First-principles data

- sinoite (Si2N2O): DFT (LDA) V/N 11.8 A^3/atom; vs observed: volume = 11.82 Å³/atom (diffraction)
- Ti4VN5 (#71): PET-MAD-S 1.6 (machine-learned potential) V/N 9.4 A^3/atom